Relaxed structures from a DFT study of Se on O's site in HfSiO4 (I41/amd)

They can include metastable forms and reference structures, such as a clean host or a free molecule. Learned potentials proposed many of the starting structures, and made any amorphous part.

A periodic cell (Hf16O63SeSi16, charge +1, atomic moments summing to 0.8 μB), relaxed in r2SCAN with forces of up to 0.42 eV/Å left:
96
Lattice="6.5812 -6.5812 5.9708 6.5812 6.5812 5.9708 -6.5812 -6.5812 5.9708" pbc="T T T"
Se 0.654 0.238 1.403
O -1.225 -1.767 2.629
O 1.23 -1.763 2.7
Si -0.039 -1.673 3.736
Hf 3.318 1.65 3.75
O 3.318 -2.879 4.148
O 3.257 -0.438 4.124
O -0.025 -0.402 4.749
O -0.015 -2.866 4.834
Hf 0.02 -4.932 5.241
Si 3.277 -1.65 5.216
O 4.561 -4.984 5.644
O -4.476 -4.878 5.598
O -2.049 -4.92 5.622
O 2.11 -4.949 5.639
O 4.52 1.616 5.638
O 2.084 1.597 5.676
O 2.062 -1.649 6.296
O 4.5 -1.639 6.288
Hf 6.474 4.619 6.611
Si 3.33 -4.957 6.717
Si -3.255 -4.934 6.706
Hf -0.011 -1.656 6.706
Hf 6.567 -1.635 6.703
Si 3.308 1.613 6.731
O 0.005 -6.149 7.122
O 0.008 -3.721 7.141
O 6.507 -3.68 7.096
O 6.586 0.358 7.141
O 6.591 2.719 7.111
O -3.161 -6.16 7.786
O 3.345 -6.17 7.802
O -3.303 -3.735 7.801
O 3.303 -3.734 7.784
O 3.321 0.407 7.819
O 3.309 2.839 7.796
Hf -3.259 -8.273 8.199
Hf 3.278 -8.247 8.214
Si 0.001 -4.942 8.207
Hf 3.282 -1.668 8.212
Si 6.592 1.546 8.235
Si 6.571 -4.591 8.41
O -1.215 -8.239 8.608
O 1.218 -8.219 8.609
O 1.207 -1.651 8.614
O 5.354 -1.657 8.632
O 7.782 -1.68 8.639
O -1.231 -1.643 8.599
O -1.206 -4.955 9.295
O 1.219 -4.972 9.283
O 5.376 1.612 9.293
O 7.806 1.619 9.299
O 5.328 -4.771 9.38
O 7.799 -4.589 9.462
Si 0.004 -8.231 9.673
Hf 3.271 -4.947 9.717
Si -0.018 -1.649 9.674
Si 6.563 -1.625 9.719
Hf 3.316 1.629 9.706
Hf 9.866 1.625 9.703
O 3.277 -9.452 10.1
O 3.3 -7.025 10.112
O 3.277 -2.882 10.092
O 9.903 -2.871 10.117
O 3.255 -0.446 10.146
O 9.856 -0.439 10.112
O 0 -9.446 10.744
O -0.044 -2.921 10.713
O -0.008 -7.035 10.767
O 6.525 -2.809 10.838
O -0.032 -0.449 10.77
O 6.583 -0.401 10.78
Hf 0.001 -11.466 11.058
Si 3.281 -8.245 11.19
Hf 0.007 -5.013 11.161
Si 3.267 -1.692 11.194
Si 9.84 -1.655 11.183
Hf 6.575 -4.903 11.26
O 2.061 -4.964 11.609
O 4.495 -4.958 11.636
O 2.058 -8.247 12.264
O 4.497 -8.244 12.267
O 2.052 -1.826 12.262
O 4.485 -1.662 12.277
O 8.64 -1.656 12.271
O 11.061 -1.678 12.26
Si 3.275 -4.964 12.697
Hf 6.565 -1.63 12.674
O 6.578 -6.166 13.089
O 6.587 -3.719 13.107
O 3.261 -6.179 13.773
O 3.293 -3.756 13.787
Hf 3.277 -8.243 14.174
Si 6.585 -4.951 14.156
O 5.369 -4.945 15.235
O 7.8 -4.95 15.234

A periodic cell (Hf16O63SeSi16), relaxed in r2SCAN with forces of up to 0.49 eV/Å left:
96
Lattice="6.5812 -6.5812 5.9708 6.5812 6.5812 5.9708 -6.5812 -6.5812 5.9708" pbc="T T T"
O -1.237 -1.863 2.674
O 1.234 -1.849 2.669
Si -0.001 -1.692 3.71
Hf 3.291 1.653 3.739
O 3.318 -2.858 4.138
O 3.263 -0.425 4.128
O -0.001 -0.402 4.717
O 0.002 -2.857 4.856
Si 3.29 -1.64 5.212
Hf -0.002 -4.918 5.256
O -4.505 -4.878 5.586
O 4.495 -4.865 5.579
O 4.518 1.625 5.634
O -2.081 -4.942 5.655
O 2.076 -4.942 5.653
O 2.086 1.614 5.673
O 2.076 -1.642 6.288
O 4.509 -1.619 6.29
Hf 6.588 4.623 6.628
Si -3.323 -4.932 6.708
Si 3.319 -4.93 6.706
Hf 0 -1.654 6.689
Hf 6.583 -1.595 6.682
Si 3.309 1.624 6.729
O -0.001 -6.148 7.131
O 0 -3.719 7.141
O 6.581 0.379 7.148
O 6.583 2.714 7.109
Se 6.535 -6.231 7.247
O 6.591 -3.538 7.159
O -3.357 -6.15 7.791
O 3.348 -6.149 7.789
O -3.311 -3.718 7.789
O 3.31 -3.718 7.79
O 3.323 0.414 7.809
O 3.293 2.84 7.804
Hf -3.314 -8.243 8.201
Hf 3.314 -8.245 8.202
Si 0 -4.938 8.208
Hf 3.294 -1.649 8.209
Si 6.581 1.561 8.248
Si 6.584 -4.513 8.422
O -1.222 -8.22 8.604
O 1.222 -8.22 8.603
O -1.22 -1.675 8.583
O 1.221 -1.674 8.581
O 5.358 -1.614 8.658
O 7.807 -1.61 8.659
O -1.222 -4.959 9.277
O 1.222 -4.959 9.276
O 5.364 1.624 9.307
O 7.796 1.624 9.308
O 5.347 -4.609 9.444
O 7.819 -4.625 9.44
Si 0.001 -1.67 9.65
Si 0 -8.228 9.664
Hf 3.291 -4.927 9.713
Si 6.582 -1.592 9.727
Hf 3.294 1.646 9.71
Hf 9.866 1.648 9.705
O 3.259 -9.442 10.112
O 3.323 -7.007 10.096
O 3.263 -2.862 10.106
O 9.899 -2.862 10.104
O 3.261 -0.427 10.129
O 9.907 -0.428 10.131
O -0.001 -9.428 10.748
O -0.001 -7.012 10.746
O 0.002 -2.933 10.705
O 0.001 -0.461 10.702
O 6.587 -2.783 10.845
O 6.581 -0.38 10.801
Hf -0.001 -11.483 11.079
Si 3.292 -8.221 11.182
Hf 0.002 -5.001 11.161
Hf 6.581 -4.898 11.247
Si 3.284 -1.656 11.189
Si 9.882 -1.658 11.19
O 2.064 -4.957 11.605
O 4.497 -4.968 11.646
O 2.073 -8.197 12.259
O 4.507 -8.225 12.258
O 11.097 -1.755 12.26
O 2.068 -1.743 12.26
O 4.495 -1.631 12.272
O 8.67 -1.631 12.273
Si 3.273 -4.957 12.7
Hf 6.582 -1.624 12.679
O 6.582 -6.164 13.075
O 6.582 -3.72 13.098
O 3.259 -6.167 13.781
O 3.285 -3.738 13.772
Hf 3.288 -8.229 14.176
Si 6.581 -4.953 14.151
O 7.802 -4.95 15.216
O 5.361 -4.949 15.216

A periodic cell (Hf16O63SeSi16, charge +4), relaxed in r2SCAN with forces of up to 0.17 eV/Å left:
96
Lattice="6.5812 -6.5812 5.9708 6.5812 6.5812 5.9708 -6.5812 -6.5812 5.9708" pbc="T T T"
O 1.191 -1.692 2.599
O -1.211 -1.603 2.565
Si -0.014 -1.675 3.689
Hf 3.433 1.392 3.917
O 3.211 -2.929 4.109
O 3.317 -0.56 4.178
O -0.052 -2.889 4.771
O 0.04 -0.481 4.785
Si 3.271 -1.783 5.247
Hf -0.075 -4.918 5.262
O 4.415 -4.926 5.468
O 1.996 -4.967 5.634
O -4.742 -5.03 5.716
O -2.236 -4.843 5.706
O 2.114 1.526 5.745
O 4.551 1.589 5.705
O 4.503 -1.762 6.3
O 2.064 -1.712 6.324
Si 3.264 -4.961 6.653
Hf 0.02 -1.664 6.692
Hf 6.536 -1.586 6.674
Hf 6.569 4.736 6.705
Si -3.484 -4.953 6.755
Si 3.325 1.598 6.797
O -0.031 -3.703 7.125
O 6.601 0.396 7.129
O 6.566 2.787 7.133
O -0.088 -6.131 7.159
O 3.322 -6.197 7.716
O 6.911 -3.65 7.666
O -3.28 -6.141 7.847
Se 6.206 -5.329 7.752
O 3.31 -3.764 7.768
O 3.314 2.836 7.836
O 3.327 0.385 7.861
Hf -3.32 -8.261 8.185
Hf 3.256 -8.258 8.187
Si -0.019 -4.904 8.212
Hf 3.25 -1.672 8.231
Si 6.536 1.584 8.237
O -1.239 -8.283 8.648
O 1.179 -8.247 8.647
O 7.832 -1.662 8.628
O 1.192 -1.597 8.645
O 5.351 -1.52 8.573
O -1.226 -1.671 8.655
Si 8.058 -3.402 8.98
O 5.371 -5.101 9.262
O 1.209 -4.963 9.265
O -1.214 -4.863 9.312
O 5.329 1.601 9.327
O 7.746 1.56 9.303
O 8.027 -4.958 9.484
Hf 3.258 -4.955 9.644
Si -0.029 -8.255 9.731
Si -0.003 -1.642 9.739
Si 6.489 -1.535 9.68
Hf 3.264 1.626 9.727
Hf 9.786 1.636 9.654
O 3.237 -9.456 10.112
O 3.286 -7.023 10.065
O 3.299 -2.864 10.084
O 9.52 -2.923 10.055
O 9.863 -0.478 10.06
O 3.269 -0.425 10.155
O 6.831 -3.017 10.296
O -0.057 -7.021 10.781
O 0.033 -2.892 10.783
Hf -0.118 -11.527 10.894
O -0.024 -9.455 10.854
O -0.069 -0.451 10.882
O 6.511 -0.483 10.861
Si 3.259 -8.222 11.16
Hf 6.634 -5.054 11.151
Hf 0.05 -4.961 11.181
Si 3.281 -1.664 11.194
Si 9.772 -1.675 11.166
O 4.535 -4.908 11.525
O 2.087 -4.936 11.562
O 4.497 -8.22 12.249
O 11.039 -1.787 12.18
O 2.055 -8.165 12.256
O 2.054 -1.659 12.271
O 4.517 -1.71 12.259
O 8.585 -1.642 12.273
Si 3.323 -4.884 12.609
Hf 6.548 -1.584 12.797
O 6.592 -3.703 12.943
O 6.548 -6.173 13.04
O 3.307 -6.103 13.701
O 3.256 -3.712 13.723
O 2.897 -10.237 13.81
Si 6.572 -4.905 14.037
Hf 3.42 -8.056 14.072
O 5.337 -4.907 15.11
O 7.751 -4.917 15.174

A periodic cell (Hf16O63SeSi16, charge +3, atomic moments summing to 0.7 μB), relaxed in r2SCAN with forces of up to 0.26 eV/Å left:
96
Lattice="6.5812 -6.5812 5.9708 6.5812 6.5812 5.9708 -6.5812 -6.5812 5.9708" pbc="T T T"
O 1.197 -1.751 2.641
O -1.251 -1.883 2.705
Si -0.004 -1.763 3.74
Hf 3.402 1.523 3.857
O 3.233 -2.882 4.11
O 3.281 -0.484 4.16
O 0.039 -0.52 4.794
O 0.02 -2.93 4.857
Si 3.259 -1.709 5.228
Hf -0.042 -4.939 5.266
O 4.445 -4.846 5.534
O 2.023 -4.951 5.637
O -4.636 -5.05 5.662
O -2.165 -4.837 5.715
O 2.096 1.587 5.653
O 4.537 1.601 5.687
O 2.069 -1.69 6.334
O 4.492 -1.696 6.277
Hf 6.53 -1.546 6.61
Si -3.423 -4.962 6.73
Si 3.265 -4.933 6.676
Hf 0.027 -1.656 6.736
Si 3.294 1.609 6.751
Hf 6.586 4.728 6.757
O 6.636 0.415 7.126
O 6.577 2.776 7.139
O -0.042 -6.125 7.152
O 0 -3.698 7.162
O 6.805 -3.498 7.238
O 3.277 -6.192 7.725
Se 6.004 -5.93 7.666
O -3.238 -6.13 7.834
O 3.324 -3.753 7.8
O 3.277 0.402 7.826
O 3.278 2.827 7.819
Hf 3.275 -8.288 8.215
Hf -3.309 -8.247 8.199
Si 0.004 -4.907 8.226
Hf 3.273 -1.653 8.222
Si 6.561 1.581 8.247
O -1.233 -8.222 8.619
O 1.199 -8.2 8.616
Si 7.743 -3.536 8.565
O 7.864 -1.748 8.645
O 5.366 -1.453 8.55
O -1.186 -1.605 8.665
O 1.222 -1.573 8.677
O 5.383 -5.301 9.193
O 1.225 -4.953 9.288
O 7.947 -4.983 9.296
O -1.208 -4.864 9.304
O 5.348 1.582 9.331
O 7.775 1.563 9.313
Si -0.018 -8.182 9.684
Hf 3.272 -4.964 9.662
Si 6.505 -1.587 9.653
Hf 3.257 1.628 9.717
Hf 9.842 1.659 9.671
Si 0.021 -1.576 9.774
O 3.197 -9.472 10.147
O 3.313 -7.039 10.077
O 6.694 -3.145 10.12
O 3.33 -2.867 10.092
O 9.845 -2.896 10.079
O 3.302 -0.428 10.147
O 9.885 -0.445 10.107
O -0.042 -6.96 10.74
O -0.011 -9.386 10.767
O 0.031 -2.849 10.799
O 6.57 -0.554 10.855
O -0.043 -0.389 10.92
Hf -0.061 -11.41 11.057
Hf 6.623 -5.087 11.111
Si 3.273 -8.227 11.19
Hf 0.049 -4.924 11.198
Si 3.303 -1.663 11.197
Si 9.857 -1.682 11.185
O 4.547 -4.925 11.516
O 2.107 -4.932 11.579
O 8.617 -1.709 12.243
O 4.507 -8.269 12.284
O 2.073 -8.108 12.276
O 4.543 -1.7 12.251
O 11.075 -1.714 12.28
O 2.081 -1.645 12.287
Si 3.343 -4.904 12.63
Hf 6.58 -1.592 12.787
O 6.589 -3.695 12.954
O 6.57 -6.147 13.052
O 3.347 -6.113 13.734
O 3.301 -3.711 13.729
O 2.828 -10.254 13.777
Hf 3.422 -8.086 14.147
Si 6.575 -4.889 14.082
O 5.364 -4.881 15.184
O 7.761 -4.891 15.212

A periodic cell (Hf42O167SeSi42), relaxed in r2SCAN:
252
Lattice="-13.1625 0 5.9708 -6.5812 -13.1625 0 3.2906 3.2906 14.927" pbc="T T T"
O -4.508 -8.206 0.33
Si -3.29 -4.947 0.742
O -6.631 -10.093 1.2
Se -6.32 -12.802 1.272
O -9.8 -12.733 1.826
O -3.289 -6.161 1.824
O -3.293 -3.733 1.826
Si -6.58 -4.889 2.248
Hf -3.273 -1.656 2.239
Si -6.592 -11.099 2.444
O -5.363 -8.169 2.685
O -7.805 -8.149 2.685
O -1.224 -1.822 2.654
O -5.354 -1.634 2.654
O -11.938 -11.526 3.313
O -7.8 -4.911 3.318
O -5.364 -4.909 3.322
O -7.825 -11.255 3.458
O -5.359 -11.159 3.488
Hf -9.87 -4.944 3.724
Hf -3.297 -4.935 3.734
Si -6.575 -1.64 3.727
Hf -9.881 -11.507 3.755
Si -6.585 -8.158 3.761
O -9.851 -2.875 4.118
O -3.263 -0.43 4.138
O -9.899 -9.437 4.155
O -9.887 -7.009 4.155
O -3.288 -7.002 4.152
O -3.307 -2.865 4.151
O 0.008 -0.416 4.735
O -13.163 -9.483 4.802
O -13.164 -7.065 4.801
O -6.576 -6.948 4.835
O -6.583 -2.852 4.811
O -6.578 -0.43 4.812
O -6.611 -9.353 4.878
Hf -13.169 -11.542 5.23
Si -9.883 -8.225 5.235
Hf -13.164 -5.044 5.19
Hf -6.583 -4.91 5.238
Si -9.875 -1.676 5.216
Si -3.291 -1.644 5.224
Hf -6.583 -11.479 5.289
O -15.226 -11.532 5.647
O -11.097 -11.528 5.645
O -17.628 -11.406 5.554
O -11.096 -4.957 5.636
O -8.662 -4.938 5.636
O -4.509 -4.926 5.641
O -2.075 -4.933 5.639
O -8.667 -11.536 5.681
O -15.239 -8.251 6.302
O -11.1 -8.246 6.312
O -8.67 -8.214 6.319
O -4.502 -8.222 6.309
O -11.094 -1.792 6.282
O -8.661 -1.647 6.299
O -4.51 -1.639 6.301
O -2.079 -1.638 6.307
Hf -13.196 -1.976 6.637
Si -16.468 -11.509 6.704
Si -9.891 -11.527 6.737
Hf -13.167 -8.295 6.719
Hf -6.587 -8.204 6.732
Si -9.876 -4.954 6.717
Si -3.292 -4.933 6.716
Hf -6.588 -1.648 6.72
O -13.164 -10.336 7.137
O -6.586 -10.303 7.147
O -13.163 -6.268 7.142
O -6.584 -6.142 7.144
O -13.173 -3.907 7.107
O -6.587 -3.715 7.136
O -6.582 0.407 7.141
O -0.004 0.419 7.128
O -16.472 -10.302 7.799
O -9.888 -10.308 7.812
O -9.882 -6.17 7.796
O -3.292 -6.15 7.791
O -9.852 -3.749 7.809
O -3.29 -3.718 7.798
O -9.887 0.428 7.785
O -3.317 0.423 7.815
Si -13.169 -11.544 8.222
Hf -16.457 -8.228 8.218
Hf -9.877 -8.234 8.218
Hf -3.288 -8.231 8.195
Si -13.164 -5.076 8.236
Si -6.582 -4.93 8.219
Hf -9.89 -1.674 8.204
Hf -3.295 -1.645 8.212
Si -0.004 1.631 8.216
O -14.383 -8.26 8.629
O -11.947 -8.268 8.638
O -7.799 -8.231 8.628
O -5.363 -8.228 8.625
O -7.807 -1.653 8.622
O -5.37 -1.655 8.624
O -1.219 -1.651 8.617
O -11.918 -1.895 8.66
O -14.386 -11.525 9.295
O -11.953 -11.531 9.301
O -14.382 -4.993 9.298
O -11.946 -4.994 9.299
O -7.794 -4.942 9.299
O -5.362 -4.93 9.291
O -1.22 1.631 9.291
O 1.218 1.631 9.281
Hf -16.453 -11.505 9.72
Si -13.167 -8.252 9.71
Si -6.58 -8.232 9.705
Hf -9.865 -4.945 9.705
Hf -3.288 -4.932 9.692
Si -13.158 -1.701 9.689
Si -6.59 -1.653 9.7
Si -0.001 -1.656 9.694
Hf -3.295 1.643 9.709
O -16.415 -9.434 10.128
O -9.864 -9.45 10.127
O -9.867 -7.018 10.119
O -3.288 -7.011 10.088
O -9.832 -2.878 10.129
O -3.291 -2.858 10.114
O -9.917 -0.434 10.099
O -3.291 -0.427 10.117
O -13.167 -9.461 10.796
O -6.582 -9.452 10.78
O -13.165 -7.032 10.787
O -6.583 -7.015 10.783
O -13.187 -2.873 10.828
O -6.586 -2.866 10.783
O -6.587 -0.436 10.779
O 0.002 -0.441 10.775
Si -16.445 -8.218 11.202
Si -9.867 -8.23 11.201
Si -3.291 -8.233 11.151
Hf -13.164 -4.95 11.21
Hf -6.581 -4.939 11.197
Si -9.878 -1.646 11.188
Si -3.293 -1.642 11.193
Hf -6.579 1.634 11.201
Hf 0.002 1.635 11.186
O -17.663 -11.552 11.649
O -15.233 -11.533 11.608
O -8.652 -4.954 11.61
O -11.088 -4.941 11.609
O -4.505 -4.917 11.597
O -2.071 -4.918 11.595
O -4.505 1.646 11.611
O -2.072 1.648 11.607
O 2.072 1.598 11.573
O -4.51 -8.218 12.226
O -15.232 -8.219 12.285
O -11.084 -8.229 12.279
O -8.651 -8.226 12.284
O -11.092 -1.652 12.27
O -8.66 -1.628 12.269
O -4.509 -1.632 12.271
O -2.076 -1.637 12.271
Hf -13.157 -8.237 12.691
Hf -6.583 -8.228 12.687
Si -9.87 -4.944 12.684
Si -3.288 -4.895 12.67
Hf -13.167 -1.657 12.677
Hf -0.005 -1.656 12.677
Hf -6.585 -1.649 12.682
Si -9.856 1.629 12.701
Si -3.286 1.656 12.685
O -13.157 -10.309 13.103
O -6.565 -10.31 13.099
O -13.158 -6.16 13.099
O -6.573 -6.149 13.099
O -13.161 -3.727 13.113
O -6.584 -3.719 13.095
O -6.575 0.422 13.1
O -0.013 0.417 13.085
O -3.288 -6.103 13.75
O -3.288 -3.675 13.748
O -16.437 -10.309 13.766
O -9.866 -10.293 13.765
O -9.87 -6.158 13.768
O -9.867 -3.727 13.758
O -9.848 0.416 13.783
O -3.284 0.443 13.764
Hf -3.284 -8.161 14.054
Hf -9.86 -8.226 14.185
Si -13.16 -4.947 14.183
Si -6.578 -4.932 14.179
Hf -9.872 -1.659 14.175
Hf -3.29 -1.609 14.175
Si -6.573 1.638 14.181
Si -0.007 1.629 14.168
O -14.373 -8.234 14.593
O -11.938 -8.235 14.594
O -7.78 -8.241 14.605
O -5.353 -8.187 14.552
O -11.946 -1.656 14.587
O -7.795 -1.662 14.585
O -5.362 -1.643 14.591
O -1.215 -1.64 14.589
O 1.214 1.559 15.238
O -14.377 -4.949 15.258
O -11.942 -4.947 15.259
O -7.795 -4.942 15.257
O -5.364 -4.898 15.259
O -7.788 1.637 15.257
O -5.356 1.642 15.258
O -1.212 1.658 15.258
Si -13.156 -8.236 15.672
Si -6.541 -8.224 15.668
Hf -9.866 -4.947 15.664
Hf -3.291 -4.829 15.656
Si -6.581 -1.653 15.666
Hf -9.865 1.622 15.663
Hf -3.284 1.663 15.673
O -16.452 -9.458 16.066
O -9.866 -9.44 16.085
O -9.866 -7.015 16.086
O -9.868 -2.884 16.072
O -3.287 -2.803 16.086
O -9.871 -0.456 16.082
O -3.287 -0.392 16.088
O -13.154 -7.017 16.747
O -6.56 -7.007 16.75
O -13.168 -2.871 16.745
O -6.585 -0.435 16.741
O -13.157 -9.453 16.751
O -6.58 -2.864 16.753
Si -9.865 -8.229 17.166
Hf -13.158 -4.943 17.161
Hf -6.576 -4.936 17.172
Si -9.873 -1.675 17.155
Hf -6.578 1.637 17.16
O -11.084 -4.958 17.569
O -8.651 -4.958 17.572
O -8.653 1.597 17.551
O -4.501 1.658 17.578
O -15.234 -8.22 18.197
O -11.081 -8.238 18.245
O -11.091 -1.7 18.232
O -8.658 -1.692 18.237
Si -9.869 -4.984 18.644
Si -9.875 1.612 18.622
Hf -13.15 -8.225 18.65
O -13.145 -6.14 19.049
O -13.164 -3.72 19.069
O -6.608 2.852 19.083
O -9.888 0.345 19.672
O -9.885 2.831 19.662
Si -13.163 -4.938 20.148
O -11.944 -1.673 20.556

A periodic cell (Hf42O167SeSi42, charge +2), relaxed in r2SCAN:
252
Lattice="-13.1625 0 5.9708 -6.5812 -13.1625 0 3.2906 3.2906 14.927" pbc="T T T"
O -4.509 -8.2 0.321
Si -3.292 -4.956 0.738
O -6.479 -10.128 1.142
Se -7.297 -12.768 1.309
O -3.286 -6.168 1.821
O -3.315 -3.749 1.83
O -10.001 -12.763 1.901
Si -6.583 -4.881 2.251
Hf -3.323 -1.714 2.266
Si -6.607 -11.015 2.452
O -7.79 -8.204 2.677
O -5.361 -8.166 2.666
O -1.259 -1.861 2.681
O -5.372 -1.654 2.661
O -11.946 -11.496 3.349
O -7.804 -4.899 3.318
O -5.369 -4.912 3.326
O -5.365 -11.411 3.358
O -7.826 -11.095 3.497
Hf -3.301 -4.95 3.741
Hf -9.87 -4.93 3.725
Si -6.592 -1.636 3.734
Hf -9.906 -11.494 3.822
Si -6.569 -8.159 3.756
O -9.875 -6.999 4.142
O -3.286 -7.013 4.146
O -9.866 -2.856 4.13
O -9.935 -9.425 4.157
O -3.336 -2.872 4.158
O -3.247 -0.43 4.163
O -0.059 -0.393 4.748
O -13.163 -9.475 4.807
O -13.166 -7.058 4.794
O -6.595 -6.953 4.828
O -6.596 -2.845 4.819
O -6.583 -0.42 4.81
O -6.503 -9.371 4.854
Hf -13.166 -11.531 5.24
Si -9.887 -8.209 5.23
Hf -13.164 -5.042 5.181
Hf -6.588 -4.906 5.239
Si -3.288 -1.651 5.237
Si -9.861 -1.644 5.211
Hf -6.585 -11.484 5.304
O -17.658 -11.529 5.631
O -15.235 -11.522 5.63
O -11.101 -4.951 5.627
O -8.667 -4.918 5.638
O -4.51 -4.941 5.644
O -2.074 -4.928 5.637
O -11.093 -11.524 5.663
O -8.669 -11.537 5.691
O -15.237 -8.252 6.298
O -11.097 -8.218 6.315
O -8.661 -8.227 6.295
O -4.5 -8.204 6.316
O -11.095 -1.679 6.277
O -2.07 -1.67 6.311
O -8.663 -1.632 6.309
O -4.507 -1.633 6.312
Hf -13.127 -1.957 6.615
Si -16.438 -11.516 6.721
Hf -13.169 -8.281 6.718
Hf -6.582 -8.198 6.715
Si -9.886 -4.935 6.712
Si -3.29 -4.935 6.718
Hf -6.577 -1.645 6.722
Si -9.885 -11.527 6.758
O -13.164 -10.329 7.137
O -6.587 -10.3 7.145
O -13.177 -6.242 7.129
O -6.591 -6.14 7.14
O -13.15 -3.866 7.106
O -6.585 -3.709 7.135
O -6.587 0.416 7.139
O 0.002 0.427 7.131
O -16.461 -10.299 7.792
O -9.887 -10.302 7.818
O -3.282 -6.15 7.799
O -9.876 -6.148 7.795
O -9.905 -3.714 7.791
O -3.297 -3.721 7.8
O -9.898 0.429 7.793
O -3.31 0.421 7.825
Si -13.161 -11.537 8.224
Hf -16.449 -8.224 8.21
Hf -9.887 -8.225 8.204
Hf -3.294 -8.223 8.197
Si -13.171 -5.055 8.227
Si -6.587 -4.924 8.214
Hf -9.871 -1.644 8.208
Hf -3.293 -1.648 8.221
Si -0.003 1.638 8.221
O -12.014 -1.577 8.547
O -14.387 -8.257 8.628
O -11.954 -8.254 8.629
O -7.814 -8.227 8.605
O -5.372 -8.223 8.609
O -7.811 -1.645 8.629
O -5.373 -1.649 8.627
O -1.216 -1.649 8.62
O -14.385 -11.526 9.293
O -11.951 -11.528 9.305
O -14.386 -4.974 9.292
O -11.952 -4.98 9.288
O -7.805 -4.918 9.29
O -5.372 -4.931 9.293
O -1.218 1.633 9.296
O 1.216 1.637 9.293
Hf -16.43 -11.511 9.72
Si -13.17 -8.246 9.706
Si -6.596 -8.228 9.665
Hf -9.876 -4.938 9.697
Hf -3.288 -4.925 9.688
Si -13.191 -1.663 9.694
Si 0.002 -1.656 9.695
Si -6.588 -1.643 9.704
Hf -3.295 1.646 9.717
O -16.459 -9.444 10.12
O -9.885 -9.441 10.119
O -9.887 -7.008 10.109
O -3.33 -7.002 10.114
O -9.908 -2.853 10.101
O -3.293 -2.855 10.114
O -9.896 -0.425 10.104
O -3.29 -0.422 10.125
O -13.168 -9.455 10.792
O -6.597 -9.442 10.757
O -13.168 -7.023 10.781
O -6.603 -7.018 10.76
O -13.102 -2.857 10.793
O -6.587 -2.861 10.785
O -6.588 -0.431 10.787
O 0.007 -0.44 10.776
Si -16.456 -8.226 11.198
Si -9.909 -8.222 11.183
Si -3.33 -8.222 11.175
Hf -13.16 -4.945 11.203
Hf -6.575 -4.918 11.184
Si -9.886 -1.64 11.189
Si -3.294 -1.639 11.196
Hf -6.574 1.638 11.207
Hf 0.005 1.617 11.184
O -17.666 -11.524 11.621
O -15.236 -11.519 11.608
O -8.643 -4.95 11.607
O -11.081 -4.942 11.602
O -4.506 -4.906 11.594
O -2.07 -4.913 11.594
O 2.074 1.635 11.602
O -4.501 1.657 11.616
O -2.063 1.671 11.612
O -15.238 -8.232 12.276
O -11.098 -8.221 12.286
O -8.681 -8.22 12.261
O -4.516 -8.212 12.322
O -8.663 -1.651 12.261
O -11.096 -1.624 12.273
O -4.509 -1.636 12.277
O -2.076 -1.638 12.274
Hf -6.658 -8.243 12.557
Hf -13.176 -8.232 12.682
Si -9.865 -4.94 12.679
Si -3.288 -4.885 12.661
Hf -13.164 -1.656 12.69
Hf -6.587 -1.652 12.688
Hf -0.004 -1.658 12.678
Si -9.866 1.644 12.695
Si -3.281 1.67 12.687
O -13.158 -10.302 13.103
O -6.538 -10.283 13.108
O -13.159 -6.158 13.094
O -6.505 -6.211 13.12
O -6.576 -3.752 13.092
O -13.161 -3.725 13.1
O -6.579 0.425 13.101
O -0.024 0.429 13.072
O -3.288 -6.116 13.728
O -16.45 -10.301 13.772
O -9.853 -10.275 13.767
O -9.854 -6.16 13.76
O -9.868 -3.726 13.758
O -3.289 -3.684 13.759
O -9.86 0.427 13.773
O -3.284 0.455 13.765
Hf -3.14 -8.127 14.032
Hf -9.883 -8.216 14.184
Si -6.56 -4.965 14.177
Si -13.158 -4.943 14.177
Hf -9.873 -1.649 14.171
Hf -3.293 -1.6 14.171
Si -6.577 1.643 14.178
Si -0.004 1.631 14.165
O -7.628 -8.222 14.525
O -14.378 -8.227 14.594
O -11.931 -8.228 14.598
O -11.946 -1.654 14.586
O -7.796 -1.659 14.582
O -5.363 -1.643 14.588
O -1.216 -1.649 14.584
O -5.079 -8.514 15.036
O 1.221 1.536 15.232
O -7.78 -4.959 15.252
O -14.373 -4.945 15.257
O -11.938 -4.947 15.252
O -5.346 -4.94 15.263
O -7.792 1.647 15.257
O -5.356 1.653 15.255
O -1.21 1.651 15.256
Si -13.159 -8.228 15.666
Hf -9.862 -4.932 15.658
Hf -3.278 -4.805 15.656
Si -6.582 -1.648 15.665
Hf -9.867 1.635 15.664
Hf -3.287 1.663 15.671
Si -6.624 -8.266 15.77
O -16.49 -9.445 16.091
O -9.815 -9.427 16.078
O -9.82 -7.018 16.07
O -9.871 -2.873 16.07
O -3.293 -2.801 16.091
O -9.872 -0.437 16.084
O -3.287 -0.39 16.084
O -13.154 -9.442 16.748
O -13.149 -7.015 16.749
O -13.163 -2.87 16.748
O -6.572 -2.865 16.746
O -6.589 -0.431 16.743
O -6.57 -7.014 16.769
Si -9.844 -8.219 17.168
Hf -13.158 -4.937 17.154
Hf -6.581 -4.919 17.174
Si -9.872 -1.661 17.152
Hf -6.579 1.64 17.151
O -11.085 -4.974 17.565
O -8.653 -4.946 17.564
O -8.65 1.641 17.557
O -4.509 1.67 17.574
O -15.232 -8.206 18.197
O -11.077 -8.23 18.226
O -11.087 -1.68 18.236
O -8.656 -1.685 18.233
Hf -13.112 -8.231 18.624
Si -9.869 -4.981 18.641
Si -9.862 1.646 18.633
O -13.178 -6.168 19.071
O -13.15 -3.731 19.06
O -6.584 2.87 19.068
O -9.852 0.372 19.678
O -9.834 2.854 19.717
Si -13.16 -4.943 20.144
O -11.943 -1.659 20.558
